Crystal  Symmetry  Case  Method  Remark  Result  observed
trigonal Cd3Be3S5Se  #156  uniaxially strained by +1% along [0001]  PET-MAD-S 1.6 (machine-learned potential)  -  volume per atom 20 A^3/atom  -
cubic K2PbCuCl6  #225  under an applied pressure of 1 GPa  DFT (PBEsol)  doubtful  density of states N(E) averaged over approximately EF ± 0.2 eV 0.158 states/eV per atom  -
Fe3CoNi2  C2/m  +1% biaxial strain in the (001) plane  SevenNet-0 (machine-learned potential)  -  strain energy 1.223 meV/atom; average in-plane normal stress (+ tensile, − compressive) 1.706 GPa  -
orthorhombic Cs2TeSe2  #36  uniaxially strained by +0.8% along [010]  GLLB-SC  doubtful  harmonic mean of the directional hole effective masses 2.256 m_0  -
trigonal InBN2  #156  -  r2SCAN meta-GGA  -  harmonic mean of the directional hole effective masses 0.429 m_0  -
tetragonal PbSiGe2  #115  -  revTPSS  -  density of states N(E) averaged over approximately EF ± 0.4 eV 0.140 states/eV per atom  -
monoclinic V4Nb2N3  #12  -  MACE-MPA-0 (machine-learned potential)  -  GH 86.26 GPa; Young's modulus E in the Hill approximation 233.3 GPa; polycrystalline Poisson's ratio ν (Hill average) 0.352; longitudinal sound speed in the polycrystalline material 7.450 km/s; transverse wave speed cT in a polycrystalline solid 3.556 km/s; θD from elastic constants 524.9 K  -
Ti4WC5  R-3m  -  DFT (PBEsol)  -  cell length a 3.037 angstrom; lattice parameter c 37.38 angstrom; crystallographic density Dx 7.265 g/cc; mean distance to the closest neighbouring atom 2.145 angstrom; shortest Ti–neighbor distance in the first coordination shell 2.136 angstrom; longest Ti bond length in the first coordination shell 2.161 angstrom  -
orthorhombic RuNiAl2  #65  uniaxially strained by +3% along [100]  PBE+D2  -  density of states N(E) averaged over approximately EF ± 0.2 eV 0.253 states/eV per atom  -
Sb2OS2  -  sheet, +4.8% uniaxial strain in its plane, at right angles to a shortest lattice vector, other dimensions held  PBEsol+D3  -  EA 3.5 eV  -
hexagonal Cr4AlN3  #194  with the lattice vectors of Ti4AlN3  DFT (PBEsol)  -  mean distance to the closest neighbouring atom 2.140 angstrom; average first-shell bond length around the Cr site 2.077 angstrom  -
hexagonal PbZnTe2  #186  -  rVV10  -  volume per atom 34 A^3/atom  -
monoclinic Pb3Zr2TiO9  #6  -  LDA+U  -  volume per atom 13 A^3/atom  -
tetragonal ordered Zn0.25Cd0.75Se  #121  -  PBE+D3(BJ)  without LO-TO splitting  highest Γ-point phonon frequency 195 cm-1  -
HfSiO4  I41/amd  +1.2% uniaxial strain along [100]  DFT (PBEsol)  -  harmonic mean of the directional hole effective masses 2.224 m_0  -
trigonal La3YO6  #156  uniaxially strained by -1% along [1-100]  DFT (PBE)  -  cell length a 3.861 angstrom; lattice parameter c 12.25 angstrom; crystallographic density Dx 6.259 g/cc; mean distance to the closest neighbouring atom 2.373 angstrom; shortest La–neighbor distance in the first coordination shell 2.327 angstrom; longest La bond length in the first coordination shell 2.700 angstrom  -
hexagonal InB2N3  #194  -  DFT (PBE)  -  density of states N(E) averaged over approximately EF ± 0.4 eV 0.114 states/eV per atom  -
orthorhombic ordered Cd0.5Zn0.5Te  #31  (001) in-plane biaxial strain of -1%  HSE06@PBE  -  calculated Eg (direct) 1.620 eV  -
NiAs-type MnO  P63/mmc  -  DFT (PBE)  -  largest local spin magnetic moment μ_spin 3.951 Bohr magnetons  MnO (Fm-3m): ordered moment 4.8 μB (for Mn)
tetragonal Fe2Co5  #139  (001) in-plane biaxial strain of -0.5%  PET-OMat-S (machine-learned potential)  -  strain energy 0.268 meV/atom; average in-plane normal stress (+ tensile, − compressive) -0.831 GPa  -
vacancy-ordered double perovskite cesium chloroplatinate  -  uniaxially strained by +1% along [111], zero transverse strain  DFT (PBEsol)  -  frequency of the lowest Γ-point optical mode (negative values denote imaginary frequencies) 47.43 cm-1; orientationally averaged electronic relative permittivity εr,∞ 3.212; zero-frequency electronic refractive index (directional average) 1.792  Cs2PtCl6 (Fm-3m): refractive index 1.757 (on a powder)
tetragonal BaNbO2S  #123  -  LAK  -  density of states N(E) averaged over approximately EF ± 0.2 eV 0.307 states/eV per atom  -
zinc-blende aluminum arsenide  #216  shear strain of +4.5% between the [110] and [001] directions  RPBE  -  strain energy 7.623 meV/atom; shear stress τ 2.249 GPa  -
orthorhombic BaSrHfPbO6  #25  -  SevenNet-0 (machine-learned potential)  without LO-TO splitting  highest Γ-point phonon frequency 719 cm-1  -